Task: estimate the PET-MAD-S 1.6 (machine-learned potential) result for a neutral Se vacancy (V_Se) (next to 1 Mo and 2 W) in WMo2ReSe8 (Pmm2) (24-atom host supercell, chemical potentials taken from the elemental phases) (remark: doubtful: it includes the strain energy of another functional's geometry).
Answer: formation energy 2.93 eV

Q: What does PBEsol give for zinc-blende Si0.5Ge0.5 (remark: doubtful)?
A: The energy of mixing from Ge and Si in the Fd-3m structure is 25.40 meV/atom.

Q: What does r2SCAN give for Cs3BiAs2F18 (P-3)?
A: The density is 4.372 g/cm³, the mean distance to the nearest neighbour is 1.988 Å, the lattice constant a is 7.775 Å, the lattice constant c is 7.978 Å, the mean distance from As to its 6 nearest neighbours is 1.748 Å and the mean distance from Bi to its 6 nearest neighbours is 2.011 Å.

Q: What does PBEsol give for an InAl2PAs2(100) slab (I-4m2) (slab thickness = 10.1 Å)?
A: The electron affinity is 4.55 eV.

Q: What does PBEsol give for a neutral La antisite on the Sc site (La_Sc) in orthorhombic lanthanum scandate (Pnma) (40-atom host supercell, chemical potentials taken from the elemental phases)?
A: The formation energy is 2.50 eV.

Measurements on SnO2 (P42/mnm) find a band gap of 3.8 eV (rutile, powder, UV-vis-NIR diffuse reflectance).
Task: estimate the r2SCAN result for cassiterite (tin dioxide).
Answer: calculated band gap 1.61 eV

Task: estimate the PET-OMAD-S (machine-learned potential) result for CuAu-ordered Al0.5In0.5As (P-4m2).
Answer: volume 25.4 Å³ per atom

Q: What does LDA give for NiSnSb2 (R3m)?
A: The lattice constant a is 4.173 Å and the lattice constant c is 21.44 Å.